First-principles data

[B3LYP] andradite (Ca3Fe2Si3O12): lattice constant a = 12.156 Å [observed: a = 12.048 Å (garnet, 298 K, X-ray diffraction)]
[r²SCANh] CaZn2N2 [P-3m1]: lattice constant a = 3.438 Å, c lattice constant = 5.966 Å [observed: a = 3.464, c = 6.01 Å (powder X-ray diffraction)]
[r²SCAN+rVV10] LaRu4Sb12 [Im-3]: lattice constant a = 9.301 Å [observed: a = 9.278 Å (filled skutterudite)]
[BEEF-vdW] CsCl-type LaAg [Pm-3m]: lattice constant a = 3.863 Å [observed: a = 3.814 Å (CsCl type, polycrystal, 298 K, X-ray diffraction)]
[revPBE+D3] Ba4Au3Ge20 [Pm-3n]: lattice constant a = 10.799 Å [observed: a = 10.799 Å (diffraction)]
[revTPSS] A15 Cr3Ga [Pm-3n]: lattice constant a = 4.543 Å [observed: a = 4.652 Å]
[r2SCAN meta-GGA] K3Ta2AsSe11 [Cc]: lattice constant a = 15.069 Å, unit-cell edge length b = 13.179 Å, c lattice constant = 10.060 Å, interaxial angle β = 100.19 deg
[r2SCAN meta-GGA] C15 NbCo2: lattice constant a = 6.778 Å [observed: a = 6.758 Å (C15 Cu2Mg type)]
[vdW-DF-cx] Cs2HgSn3Se8 [P212121]: lattice constant a = 7.918 Å, unit-cell edge length b = 12.488 Å, c lattice constant = 18.473 Å [observed: a = 7.92, b = 12.666, c = 18.538 Å (293 K, diffraction, on the paper's own axes)]
[HSEsol] 3R-silver indium oxide: lattice constant a = 3.260 Å, c lattice constant = 18.703 Å [observed: a = 3.277, c = 18.887 Å (3-layer polytype, powder XRD)]
[HSEsol] rock-salt strontium selenide: lattice constant a = 6.204 Å [observed: a = 6.246 Å (rock salt)]
[revTPSS] L12 TaRh3: lattice constant a = 3.848 Å [observed: a = 3.86 Å (L1_2)]
[vdW-DF-cx] Ga2SnGeS6 [Fdd2]: lattice constant a = 7.177 Å, unit-cell edge length b = 44.745 Å, c lattice constant = 11.628 Å [observed: a = 7.229, b = 45.366, c = 11.607 Å (298 K, diffraction, on the paper's own axes)]
[DFT (PBE)] KBaB5O9 [P21/c]: lattice constant a = 6.746 Å, unit-cell edge length b = 14.705 Å, c lattice constant = 8.652 Å, interaxial angle β = 104.51 deg
[r²SCAN+D3] CuNb3O8 [P21/c]: lattice constant a = 7.488 Å, unit-cell edge length b = 5.036 Å, c lattice constant = 15.252 Å, interaxial angle β = 107.43 deg [observed: a = 7.536 Å (powder X-ray diffraction, on the paper's own axes)]
[r²SCAN+rVV10] zircon-type yttrium orthovanadate: lattice constant a = 7.104 Å, c lattice constant = 6.275 Å [observed: a = 7.123, c = 6.292 Å (zircon type)]
[rVV10] La3CuGeSe7 [P63]: lattice constant a = 10.853 Å, c lattice constant = 6.263 Å [observed: a = 10.725 Å (hexagonal)]
[r2SCAN meta-GGA] K3CdB5O10 [P21/c]: lattice constant a = 7.572 Å, unit-cell edge length b = 19.115 Å, c lattice constant = 8.327 Å, interaxial angle β = 120.09 deg
[r2SCAN meta-GGA] Sb5O7I [P21/c]: lattice constant a = 6.866 Å, unit-cell edge length b = 12.939 Å, c lattice constant = 13.671 Å, interaxial angle β = 121.11 deg
[HSE06 hybrid DFT] RbPb2Br5 [I4/mcm]: lattice constant a = 8.510 Å, c lattice constant = 15.258 Å [observed: a = 8.43, c = 14.5 Å (K3_4)]
[revPBE+D3] Ca4Al6WO16 [I-43m] (remark: D3 may have made this false): lattice constant a = 9.389 Å [observed: a = 9.29 Å (diffraction)]
[SCAN] CeIn3 [Pm-3m]: lattice constant a = 4.676 Å [observed: a = 4.691 Å (diffraction)]
[revTPSS] ordered In0.5Al0.5P [I-42d]: lattice constant a = 5.690 Å, c lattice constant = 11.327 Å
[r²SCAN+D3] infinite-layer LaNiO2: lattice constant a = 3.943 Å, c lattice constant = 3.342 Å [observed: a = 3.958, c = 3.363 Å (infinite-layer tetragonal, 300 K, powder XRD)]
[rVV10] Sc5Sn3 [P63/mcm]: lattice constant a = 8.471 Å, c lattice constant = 6.098 Å [observed: a = 8.35, c = 6.055 Å (diffraction)]
[r²SCAN+rVV10] L12 NbRh3: lattice constant a = 3.855 Å [observed: a = 3.865 Å (L1_2)]
[PBE+U] tetragonal zircon bismuth orthovanadate [I41/amd]: lattice constant a = 7.399 Å, c lattice constant = 6.482 Å [observed: a = 7.303 Å (dreyerite, zircon type, single crystal, X-ray diffraction)]
[rVV10] manganese germanium diphosphide chalcopyrite: lattice constant a = 5.558 Å, c lattice constant = 10.659 Å
[r2SCAN meta-GGA] Rh2TiSn [I4/mmm]: lattice constant a = 4.120 Å, c lattice constant = 7.311 Å
[HSE06+D3] EuVO4 [I41/amd]: lattice constant a = 7.180 Å, c lattice constant = 6.311 Å [observed: a = 7.236, c = 6.366 Å (powder XRD at ambient conditions)]
[r²SCAN-L] tetragonal trinickel phosphide: lattice constant a = 8.939 Å, c lattice constant = 4.368 Å [observed: a = 8.954, c = 4.386 Å (tI32)]
[SCAN] CeOs4P12 [Im-3]: lattice constant a = 8.046 Å [observed: a = 8.063 Å (X-ray diffraction)]